{"formula": "TaSi2C3", "sg": "P3m1, No. 156", "case": "+3% [0001] uniaxial strain, lateral dimensions fixed", "xc": "PET-OMAD-S (machine-learned potential)", "strain-induced change in total energy [meV per atom]": 13.38, "σ (uniaxial, tension positive) [GPa]": 11.99}
{"formula": "InHF", "sg": "F-43m, No. 216", "xc": "PBE", "formation energy per atom [eV per atom]": -0.66}
{"formula": "Ni", "sg": "Fm-3m", "xc": "PBE", "electronic DOS in a window of about ±0.2 eV centered on the Fermi energy [states/eV per atom]": 1.692, "Fermi velocity averaged over the Fermi surface [10⁵ m/s]": 2.830, "degree of spin polarisation around EF [%]": -79.36, "largest local spin magnetic moment μ_spin [μ_B]": 0.633, "observed": "ordered moment 0.6 μB (for Ni, reduced to saturation at 0 K)"}
{"formula": "Ti2MoCu3", "sg": "P3m1, No. 156", "case": "pressurized to 15 GPa", "xc": "AM05", "electronic DOS in a window of about ±0.2 eV centered on the Fermi energy [states/eV per atom]": 0.883}
{"formula": "ordered GeS0.5Se0.25Te0.25", "sg": "Pm, No. 6", "case": "biaxially strained by +2% in the (001) plane, cell otherwise fixed", "xc": "rev-vdW-DF2", "strain-induced change in total energy [meV per atom]": 4.941, "average of the two in-plane principal stresses (tension taken as positive) [GPa]": 1.679}
{"formula": "TiBi", "sg": "Fm-3m, No. 225", "case": "fixed ScBi cell", "xc": "MACE-MPA-0 (machine-learned potential)", "remark": "without LO-TO splitting", "maximum zone-center phonon frequency (no LO-TO splitting) [cm^-1]": 142}
{"formula": "Hf4ZrCN4", "sg": "R3m, No. 160", "case": "+2% isotropic strain within the (0001) plane", "xc": "PBE", "εzz (z normal to the (0001) plane) [%]": -1.449}
{"formula": "W3MoSe4Te4", "sg": "P3m1", "xc": "SCAN", "computed VBM–CBM gap [eV]": 0.57}
{"formula": "ordered In0.5Ga0.5S0.25Se0.75", "sg": "P3m1, No. 156", "xc": "GW (G0W0 from PBEsol)", "computed VBM–CBM gap [eV]": 0.98}
{"formula": "BiSbS3", "sg": "R3m, No. 160", "xc": "PBE+D3(BJ)", "V/N [A^3/atom]": 24.6}
{"formula": "potassium iron trifluoride", "sg": "P4/mmm, No. 123", "case": "pressurized to 1.5 GPa", "xc": "r²SCAN", "computed VBM–CBM gap [eV]": 0.00}
{"formula": "CaCuOS", "sg": "Pmmm", "xc": "PBE", "formation energy per atom [eV per atom]": -1.17}
{"formula": "ordered GaTe0.25Se0.5S0.25", "sg": "P3m1, No. 156", "case": "+3% isotropic strain within the (0001) plane", "xc": "PBE+D3(BJ)", "a-axis lattice constant [Å]": 3.934, "c lattice constant [Å]": 15.51, "theoretical density [g cm⁻³]": 4.766, "⟨dNN⟩ [Å]": 2.496, "d_min(S–first shell) [Å]": 2.453, "maximum first-shell bond length around sulfur [Å]": 2.453}
{"formula": "WGeSi", "sg": "I4mm, No. 107", "case": "pressurized to 3 GPa", "xc": "r2SCAN+SOC", "electronic DOS in a window of about ±0.2 eV centered on the Fermi energy [states/eV per atom]": 0.095}
{"formula": "HfMo5CN5", "sg": "P3m1, No. 156", "xc": "LDA", "remark": "doubtful: it includes the strain energy of another functional's geometry", "formation energy per atom [eV per atom]": -0.83}
{"formula": "delafossite CuRhO2", "sg": "R-3m, No. 166", "case": "+1.2% isotropic strain within the (0001) plane", "xc": "PBE", "εzz (z normal to the (0001) plane) [%]": -0.902}